Simulation summary

formula, space group, case, functional, remark, result, experimental value
rhombohedral caesium hexafluoroosmate(V), R-3, uniaxially strained by +1.5% along [1-100], PET-OMat-S (machine-learned potential), -, lowest optical phonon at the zone centre (negative if imaginary) 42.88 cm⁻¹, -
NbMo2Si6, C222, +1% biaxial strain in the (001) plane, LDA, -, density of states within about 0.2 eV of the Fermi level 0.286 states/eV per atom, -
cubic Be3ZnSe4, P-43m, pressurized to 7.5 GPa, GFN1-xTB (tight binding), -, lowest optical phonon at the zone centre (negative if imaginary) 111.2 cm⁻¹, -
monoclinic Ra2SrCaBr8, C2/m, -, r²SCAN, -, theoretical smallest direct gap 4.816 eV, -
cubic NbIrCu4, F-43m, -, GGA-PBEsol, "doubtful: the average over energy may be far from the value at the Fermi level itself, and can even change the other way", density of states within about 0.2 eV of the Fermi level 0.237 states/eV per atom, -
Ge9Si, R3m, -, BLYP, doubtful: it includes the strain energy of another functional's geometry, energy of formation 0.05 eV/atom, -
hexagonal ZrTaAlC, P63mc, -, HSE12, -, theoretical band gap 0.00 eV, -
Sr2Pd3In, R-3m, on the lattice of Ca2Pd3In, HSE, -, density of states within about 0.2 eV of the Fermi level 0.346 states/eV per atom, -
monoclinic MgCd2HgS4, Pm, uniaxially strained by -2.4% along [001], r²SCAN, -, "energy relative to the unstrained cell 2.106 meV/atom; uniaxial stress, positive in tension -1.102 GPa", -
tetragonal TiMnGa2, P4/mmm, -, MACE-MPA-0 (machine-learned potential), -, highest zone-centre vibration of the computed cell 271.2 cm⁻¹, -
wurtzite AlSb, P63mc, -, rSCAN, -, volume 29.4 Å³/atom, AlSb (F-43m): volume = 28.86 Å³/atom (diffraction)
trigonal PbZnSeTe, P3m1, lattice parameters set to CdZnSeTe values, PET-OMat-S (machine-learned potential), -, lowest optical phonon at the zone centre (negative if imaginary) -32.13 cm⁻¹, -